Compound	Space group	Case	measured	Theory	Remark	Volume [Å3/atom]
NbCrCSi	R3m	at 6 GPa	-	DFT (r2SCAN)	doubtful	12.5
HfSiO₄ (hafnium orthosilicate)	Cmmm, No. 65	-	HfSiO4 (I41/amd): volume = 10.73 Å³/atom (diffraction)	revPBE	-	10.6
InGa2AlO6	Cm	-1.6% biaxial strain in the (001) plane	-	SevenNet-l3i5 (machine-learned potential)	-	11.3
ordered Sn₀.₅Si₁.₅GeC	Cm, No. 8	-	-	DFT (r2SCAN)	-	16.5
MgZn₂S₃	P3m1, No. 156	-	-	SevenNet-l3i5 (machine-learned potential)	-	21.2
MoPt2-type VPt₂	Immm, No. 71	-	volume = 14.39 Å³/atom (diffraction)	vdW-DF-cx	-	14.3
Y2CuO4	I4/mmm	-	-	PET-OMat-S (machine-learned potential)	-	12.6
Al4Se3S	P3m1	-	-	DFT (LDA)	-	23.4